How well do first-principles methods describe half-Heusler TmNiBi?

Lattice constant a: experiment: 6.371 Å (polycrystal, powder X-ray diffraction) | calculated: PBEsol 6.393 Å